Computed values

| compound | symmetry | functional | volume per atom [Å3/atom] | experiment |
|---|---|---|---|---|
| ZrS | P4/nmm | r2SCAN | 18.0 | volume = 19.88 Å³/atom (diffraction) |